Simulation summary

Crystal	Space group	System	expt.	Functional	Remark	Result
ordered CaMg1.75Zn0.25	#38	-	-	DFT-LDA	-	density of states N(E) averaged over approximately EF ± 0.4 eV 0.648 states/eV per atom
ordered PbGe2.5Si2.5	#156	-0.8% biaxial strain parallel to (0001)	-	DFT (PBE)	-	density of states N(E) averaged over approximately EF ± 0.4 eV 0.115 states/eV per atom
cubic strontium cobaltite	-	↑↓↑↓ spin stacking of (001) planes	SrCoO3 (cubic perovskite, Pm-3m): ordered moment 2.1 μB (polycrystal, for Co, electrochemical synthesis)	AM05	-	density of states N(E) averaged over approximately EF ± 0.4 eV 0.770 states/eV per atom; maximum spin magnetic moment on a single atom 1.827 μB
CoInNi	P3m1	on the lattice of CoAgNi	-	vdW-DF-cx	-	density of states N(E) averaged over approximately EF ± 0.4 eV 1.181 states/eV per atom; maximum spin magnetic moment on a single atom 1.438 μB
NiAs-type manganese antimonide	#194	ferromagnetic order	MnSb (NiAs type, P63/mmc): ordered moment 3.3 μB (powder, for Mn, 293 K, magnetic form factor extrapolated to zero scattering vector, neutron diffraction)	RPBE	-	density of states N(E) averaged over approximately EF ± 0.4 eV 0.580 states/eV per atom; near-EF spin polarization -8.07 %; maximum spin magnetic moment on a single atom 3.397 μB
PdNi6Cu2Sn3	P-3m1	-	-	WC	-	density of states N(E) averaged over approximately EF ± 0.4 eV 0.562 states/eV per atom
Mn2CoPdNi12	#139	-	-	DFT (PBEsol)	-	density of states N(E) averaged over approximately EF ± 0.4 eV 1.297 states/eV per atom; near-EF spin polarization -33.40 %; maximum spin magnetic moment on a single atom 3.137 μB
ordered Ge0.875Si0.125C	#156	-	-	GFN1-xTB (tight binding)	-	density of states N(E) averaged over approximately EF ± 0.4 eV 0.205 states/eV per atom
Pt2Pd2GeSi3	#6	-	-	DFT-LDA	-	density of states N(E) averaged over approximately EF ± 0.4 eV 0.266 states/eV per atom
HfZr2N3	P21/m	+0.5% uniaxial strain along [100]	-	DFT (PBE)	-	density of states N(E) averaged over approximately EF ± 0.4 eV 0.313 states/eV per atom; strain-induced change in total energy 0.309 meV atom⁻¹; uniaxial normal stress (compression negative) 1.762 GPa
TaTe2	Pa-3	-	-	rev-vdW-DF2	-	density of states N(E) averaged over approximately EF ± 0.4 eV 1.174 states/eV per atom
NiPdGe2Co4O8	#12	-	-	DFT (PBE)	-	density of states N(E) averaged over approximately EF ± 0.4 eV 0.287 states/eV per atom; near-EF spin polarization -2.47 %
PtCu3Al8	#21	-1.5% biaxial strain parallel to (001)	-	DFT-LDA	-	density of states N(E) averaged over approximately EF ± 0.4 eV 0.340 states/eV per atom
RuCo3Si8	#166	under 2.5 GPa pressure	-	DFT (r2SCAN)	-	density of states N(E) averaged over approximately EF ± 0.4 eV 0.314 states/eV per atom
Sn5Ge11	Pmm2	-0.75% biaxial strain in the (010) plane	-	DFT (r2SCAN)	-	density of states N(E) averaged over approximately EF ± 0.4 eV 0.038 states/eV per atom
ZrVTi2Ge2Si6	#5	-	-	DFT-LDA	doubtful: the average over energy may be far from the value at the Fermi level itself, and can even change the other way	density of states N(E) averaged over approximately EF ± 0.4 eV 0.321 states/eV per atom
C14 Laves phase TiFe2	-	-3% biaxial strain parallel to (0001)	TiFe2 (P63/mmc): ordered moment 1.4 μB (for Fe, the largest, on the 6h site, at 4 K)	DFT (PBEsol)	-	density of states N(E) averaged over approximately EF ± 0.4 eV 1.231 states/eV per atom; near-EF spin polarization -2.62 %; maximum spin magnetic moment on a single atom 0.833 μB; strain-induced change in total energy 29.65 meV atom⁻¹; mean in-plane stress σ∥ (positive = tensile) -13.83 GPa
HfTa3O8	#47	uniaxial strain ε = -1.5% along [010]	-	DFT (PBEsol)	-	density of states N(E) averaged over approximately EF ± 0.4 eV 0.409 states/eV per atom; strain-induced change in total energy 3.252 meV atom⁻¹; uniaxial normal stress (compression negative) -5.639 GPa
MoSn3S8	#166	-3.6% biaxial strain parallel to (11-20)	-	rev-vdW-DF2	doubtful: differences from other cells or methods may come from unequal k-meshes, smearings or other settings	density of states N(E) averaged over approximately EF ± 0.4 eV 0.440 states/eV per atom; near-EF spin polarization 18.94 %; maximum spin magnetic moment on a single atom 0.786 μB
Zr2Nb4C3N3	#156	cell parameters taken from Ta2Nb4C3N3	-	DFT-LDA	-	density of states N(E) averaged over approximately EF ± 0.4 eV 0.293 states/eV per atom
Mo4AlS8	#216	-	-	DFT (PBEsol)	doubtful: the average over energy may be far from the value at the Fermi level itself, and can even change the other way	density of states N(E) averaged over approximately EF ± 0.4 eV 0.368 states/eV per atom; near-EF spin polarization -11.74 %
Zr2Pt3Se10	P-3m1	-	-	DFT (r2SCAN)	-	density of states N(E) averaged over approximately EF ± 0.4 eV 0.150 states/eV per atom
Au7Ag3Sn2Bi3	#156	-	-	LDA (VWN)	-	density of states N(E) averaged over approximately EF ± 0.4 eV 0.359 states/eV per atom
Ga3B3N5As	#156	-	-	r²SCAN+rVV10	doubtful	density of states N(E) averaged over approximately EF ± 0.4 eV 0.105 states/eV per atom
Ti6VC2N5	#160	+1.5% biaxial strain parallel to (0001)	-	LAK	-	density of states N(E) averaged over approximately EF ± 0.4 eV 0.407 states/eV per atom; strain-induced change in total energy 7.915 meV atom⁻¹; mean in-plane stress σ∥ (positive = tensile) 8.461 GPa
Hf5SnN6	C2/m	+2.4% biaxial strain in the (010) plane	-	PW91+SOC	-	density of states N(E) averaged over approximately EF ± 0.4 eV 0.293 states/eV per atom
Ti12Cd2TlSn	#187	-	-	DFT (PBE)	-	density of states N(E) averaged over approximately EF ± 0.4 eV 1.232 states/eV per atom
VRuS4	#14	under 5 GPa pressure	-	DFT-LDA	-	density of states N(E) averaged over approximately EF ± 0.4 eV 0.445 states/eV per atom; near-EF spin polarization 7.36 %; maximum spin magnetic moment on a single atom 2.033 μB
NbTaN2	P-6m2	-1.5% biaxial strain in the (0001) plane	-	DFT (PBE)	doubtful	density of states N(E) averaged over approximately EF ± 0.4 eV 0.174 states/eV per atom
Ga2InN3	P-3m1	on the lattice of Sc2InN3	-	DFT (PBE)	doubtful	density of states N(E) averaged over approximately EF ± 0.4 eV 0.095 states/eV per atom
TaNb2Ru9	#123	uniaxial strain ε = -2.4% along [110]	-	DFT (PBEsol)	-	density of states N(E) averaged over approximately EF ± 0.4 eV 1.108 states/eV per atom
monoclinic Ni4B3	-	+2% biaxial strain parallel to (100)	-	DFT (r2SCAN)	-	density of states N(E) averaged over approximately EF ± 0.4 eV 0.409 states/eV per atom